Simulation summary

hexagonal ordered Ge0.5Si0.5C (P-6m2, no. 187), -0.5% uniaxial strain along [0001] by PBEsol+D3(BJ)-ATM -> harmonic average of the effective mass of holes over crystal directions 0.494 m₀
InGa2AlO6 (Cm) by PBEsol+D3(BJ) -> harmonic average of the effective mass of holes over crystal directions 2.815 m₀
M'-yttrium tantalate, -1% biaxial strain in the (010) plane by DFT (PBE) -> harmonic average of the effective mass of holes over crystal directions 2.085 m₀, E_strained − E_unstrained 2.629 meV/atom, mean in-plane stress (negative in compression) -3.392 GPa
tetragonal ordered Cd0.8Zn0.2Se (I-4m2, no. 119), +1.6% uniaxial strain along [001], other dimensions held by mBJ -> harmonic average of the effective mass of holes over crystal directions 0.409 m₀
CdTe (P63mc) by DFT (PBE) -> harmonic average of the effective mass of holes over crystal directions 0.163 m₀ [observed: CdTe (F-43m): hole mass 0.72 mₑ (of the heavy hole)]
monoclinic ordered W0.25Mo0.75S0.75Te1.25 (Pm, no. 6), +1.6% biaxial strain in the (001) plane by rev-vdW-DF2 -> harmonic average of the effective mass of holes over crystal directions 1.436 m₀, E_strained − E_unstrained 6.163 meV/atom, mean in-plane stress (negative in compression) 2.722 GPa
tetragonal ZnSnO2 (P4mm, no. 99), on the lattice of CdSnO2 by PBE+D3(BJ) -> harmonic average of the effective mass of holes over crystal directions 1.182 m₀
monoclinic ordered Mg0.5Cd0.25Zn0.25O (Pm, no. 6), -1.6% biaxial strain in the (001) plane by AM05 -> harmonic average of the effective mass of holes over crystal directions 0.859 m₀, E_strained − E_unstrained 2.937 meV/atom, mean in-plane stress (negative in compression) -2.283 GPa